- Li4TeO5 (P-1): DFT-r2SCAN self-trapped hole (STH) level above E_v 2.69 eV, E_ST (hole) 1.03 eV
- Be2SnSiP4 (I-4): DFT-r2SCAN atomic volume 18.2 A^3/atom
- Ga2SiS (I-42d): G₀W₀@r2SCAN (with r2SCAN's spin-orbit coupling added) computed direct QP gap (G₀W₀+SOC) 2.32 eV, computed energy of the minimum direct gap above E_g in G₀W₀ with SO coupling 0.08 eV
- MgSnBi2 (I-42d): r2SCAN+rVV10 computed energy band gap 0.00 eV
- YZrGe (P4/nmm): r2SCAN+rVV10 bulk modulus B_0 89 GPa
- monoclinic Gd2O3 (C2/m): DFT-HSE06 computed min. direct gap 5.29 eV [experimental value: optical gap = 5.1 eV (roughly, at an unstated temperature, by electron energy-loss spectroscopy, on a thinned polycrystal)]
- low-temperature orthorhombic La2NiO4: DFT-r2SCAN density 7.02 g/cm^3, energy relative to the most stable decomposition products -5 meV per atom, cohesion energy 6.38 eV atom⁻¹ [experimental value: La2NiO4 (Fmmm): density = 7.02 g/cm³ (powder, 298 K, from literature cell parameters, X-ray density)]
- BaLaAlO4 (P212121): PBEsol, at the ground state's structure estimated E_C − E_5d(Ce³⁺) 0.65 eV
- PdN6O14 (P21/c): r2SCAN+rVV10 net spin moment 0.00 Bohr magnetons per atom
- Fe2Zn (Fmmm): DFT-r2SCAN largest atomic magnetic moment 2.84 μB, magnetization 1.69 T, magnitude of the spin polarisation P at the Fermi energy 49 %, energy of the lowest non-ferromagnetic order relative to the ferromagnetic state 9 meV per magnetic atom
- Si2Se (Cmcm): the study of doping limits (r2SCAN+rVV10, against HSE06's band edges) p-type Fermi-level pinning energy above the valence-band maximum -0.97 eV
- MgNi2Pt9(1 1 3) surface (P4/mmm): RPBE RPBE ΔE_ads(*O) 0.90 eV, RPBE E_ad(OH) 0.20 eV, energy of adsorption of O minus that of OH using the Hammer–Hansen–Nørskov revised PBE (RPBE) functional 0.70 eV
- GaAl2P3 (Cc), substitutional Co impurity at the Ga site (Co_Ga): r2SCAN, against HSE06's band edges donor CTL below the CB minimum 1.73 eV, defect acceptor level above the valence band edge 0.56 eV, depth of the defect's deepest level from the nearer band edge 0.56 eV
- copper aluminate (CuAl2O4) (I41/amd): a search for hops corrected in HSE06 (with a learned potential, which alone relaxed some or all structures) V_O diffusion barrier E_mig for transport in all three directions at the HSE06 level 1.02 eV
- DyRhCu (Imma): DFT-r2SCAN (remark: 4f moments left out) net spin moment 0.00 Bohr magnetons per atom
- Cs2Co3S4 (Ibam): DFT-r2SCAN ΔE_f -0.85 eV atom⁻¹
- MgRuO4 (P2/c), interstitial N: DFT-r2SCAN (remark: may include the filling of a band) binding energy for single-N insertion -2.10 eV
- SrAuCd (Pnma): DFT-r2SCAN density 8.43 g/cm^3, energy relative to the most stable decomposition products -29 meV per atom, cohesion energy 2.75 eV atom⁻¹, electronic density of states at the Fermi level N(E_F) 0.51 per eV per atom
- Sr2CdSbP (Cmc21): DFT-HSE06 computed energy band gap 0.99 eV
- Pd4Cu3(0 1 0) surface (C2/m): DFT-r2SCAN electron work function 4.67 eV
- Ag8Ga8Te7SeS8 (P1): HSEsol ΔE_f -0.49 eV atom⁻¹
- hexagonal lanthanum oxide: DFT-HSE06 ΔE_f -3.51 eV atom⁻¹ [experimental value: formation enthalpy = -1793 kJ/mol (A-type (hexagonal), 298.15 K, combustion calorimetry)]
- Fe2Pt (I41/amd), interstitial H: DFT-r2SCAN binding energy for single-H insertion -0.07 eV, lattice volume expansion due to a single hydrogen interstitial 0.8 Å^3, net spin moment change of the simulation cell after inserting one hydrogen atom -0.60 μB, total moment difference M_tot(host) − M_tot(host + one H atom) 0.60 μB
- copper germanium sulfide (Cu2GeS3) (Imm2), (0 1 0) facet: DFT-r2SCAN electron work function 4.77 eV